DFT results

compound  symmetry  system  method  remark  average volume per atom [A^3/atom]  observed
ScF3  Pm-3m  -  r2SCAN+D3(BJ)-ATM  -  16.3  volume 16.15 Å³/atom (300 K, diffraction)
ZrRhNiGa  F4̄3m  -  HSE06  -  14.8  -
ZnNiP  F-43m  -  PET-OMat-S (machine-learned potential)  -  14.0  -
Cu₃Ag  Cmmm  -  r2SCAN+SOC  -  13.0  -
double antiperovskite Na₆OSI₂  -  -  PBEsol+D3(BJ)  -  22.7  -
ZrCr2Mn  F-43m  -  BEEF-vdW  -  13.7  -
beta-titanium tribromide  P6₃/mcm  at 1 GPa  r2SCAN+D3(BJ)  -  26.4  TiBr3 (R-3) at ambient pressure: volume 28.21 Å³/atom (diffraction)
α-lead(II) oxide  -  +3% equibiaxial strain in (110)  rVV10  -  21.9  unstrained PbO (P4/nmm): volume 19.83 Å³/atom (295 K, diffraction)
ordered WGe₀.₅Si₁.₅  Amm2  -  r2SCAN+rVV10  -  13.7  -
In₂CuO₄  I4/mmm  -  optB86b-vdW  -  11.7  -
Sr₈RuIr₃  Pm3̄m  uniaxial [111] strain of -1%  LDA  -  28.6  -
HfCuSn  F4̄3m  -  PBEsol  -  19.1  -
InAl  Pmmn  -  PET-OMat-S (machine-learned potential)  doubtful: it relaxed to a cell whose proportions differ from the given one's by over 8%  22.9  -
wurtzite-derived Zn₃MoN₄  -  -1% equibiaxial strain in (001)  vdW-DF-cx  -  12.1  unstrained Zn3MoN4 (Pmn21): volume 12.33 Å³/atom (295 K, diffraction)
Zr₂Pt₂GaAs  I4̄2d  -  r2SCAN+rVV10  -  19.5  -
NbZn₂Ga  P4/mmm  uniaxial [100] strain of -1.5%  PBEsol  -  14.6  -
NbVF₆  I4/mmm  +4.5% equibiaxial strain in (001)  MACE-MPA-0 (machine-learned potential)  -  18.5  -
TiSnTe₄  I4̄  -  PET-OMAD-S (machine-learned potential)  -  33.4  -
BeHg₂Zn₂Se₅  I4̄m2  -  PET-OMAD-S+D3(BJ) (machine-learned potential)  -  22.7  -
ordered Ga₀.₂Al₀.₈N  Immm  at 9 GPa  PET-OMat-S (machine-learned potential)  -  8.4  -
NiSbTe  Pmn2₁  -  PBEsol  -  21.3  -
CdTl₄Sb₄S  R3m  -  HSE06  -  34.9  -
Mg₂Zn₅STe₆  R3m  -  PBEsol  -  28.0  -
GaAlO₃  R3m  at 0.5 GPa  PET-MAD-S 1.6+D3(BJ) (machine-learned potential)  -  10.1  -
Zn2MoWS8  P2  -  rVV10  -  21.1  -
Zn₃MoO₆  R3  +1% equibiaxial strain in (0001)  r²SCAN  -  11.0  -
LiCu₂PSe₄  I4̄2m  -  r2SCAN+D4+SOC  -  20.9  -
Al4N2PAs  Cm  -  HSE06  -  15.4  -
MgPt₂In  Cmcm  -  SevenNet-0 (machine-learned potential)  -  17.1  -
Sn3SiGe4  Pmm2  at 3 GPa  GFN1-xTB (tight binding)  -  25.9  -
Y₂RuP  Amm2  -  HSEsol  -  20.2  -
Ba₂CuNiGe₆  Amm2  -  AM05  -  20.3  -